cubic Rb3TaTe4 (I-43m)
functional: HSE06
calculated band gap Eg: 2.01 eV

C4H12N2O6V2 (P21/c)
functional: r²SCAN+U+rVV10
cell volume per atom: 8.8 A^3/atom
measured: volume = 8.82 Å³/atom (293 K, diffraction)

monoclinic La2O4 (C2/m)
functional: r²SCAN
band gap pressure coefficient: 19.7 meV/GPa
calculated V(dE_g/dV): -2.51 eV
calculated derivative of the smallest direct gap with respect to ln V: -2.60 eV
bulk modulus (K): 127 GPa

rhombohedral Ca2LaSi2Zn2 (R-3m)
functional: r²SCAN+rVV10
remark: metallic, and in good metals electrons carry most of the heat
bulk-to-shear modulus ratio: 1.57
longitudinal wave velocity: 4.81 km/s
transverse elastic wave velocity vt: 2.82 km/s
average sound velocity: 3.13 km/s
Debye temp.: 316 K
minimum lattice thermal conductivity: 0.67 W/(m·K)

orthorhombic CaFe2HO9P2 (Pbam)
functional: r²SCAN+U
average partial charge on calcium by Bader partitioning: 1.67 e
average partial charge on iron by Bader partitioning: 1.77 e
average partial charge on hydrogen by Bader partitioning: 0.63 e
average partial charge on phosphorus by Bader partitioning: 3.87 e
average partial charge on oxygen by Bader partitioning: -1.51 e

C19H12O2S2 (C2/c)
functional: r²SCAN+rVV10
S 3p electron count per atom (filled states): 3.7
occupied S 3p band centre relative to the VBM: -3.61 eV

monoclinic AlBr3 (C2/m)
functional: r²SCAN+rVV10
in-plane conduction-band effective mass: 0.98 m_e
electron DOS effective mass: 1.5 m_e
electron effective density of states (Nc) at 300 K: 4.6e+19 cm⁻³
CB1–CB2 separation: 0.53 eV
effective mass of holes: 1.4 m_e
in-plane hole effective mass: 1.6 m_e

orthorhombic GaNi2Tb6 (Immm)
functional: r²SCAN
avg. Bader vol. (Tb): 23.1 Å³
avg. Bader vol. (Ni): 23.8 Å³
avg. Bader vol. (Ga): 35.1 Å³

tetragonal AuGe4La2Pd3 (P-4m2)
functional: r²SCAN
shortest Pd–Ge distance: 2.48 Å
shortest Au–Ge distance: 2.60 Å
shortest La–Ge distance: 3.34 Å

Ca2LaRuO6 (P-1)
functional: r²SCAN
θCW: -87 K

Zr6AuIn (P4/mmm)
functional: r²SCAN
E_f: -0.28 eV/atom

BaSr10Ca6 (P-31m)
functional: r²SCAN
Ba 5p electron count per atom (filled states): 6.0
centroid of the occupied Ba 5p PDOS (EF = 0): -14.67 eV